crystal; symmetry; system; lab value; method; volume [Å³/atom]
B2 AlCo; -; (110) biaxial strain, ε = +1%; -; PET-MAD-S 1.6 (machine-learned potential); 11.4
SbSBr; No. 62; -; volume = 26.01 Å³/atom (diffraction); PBE+D3(BJ); 26.1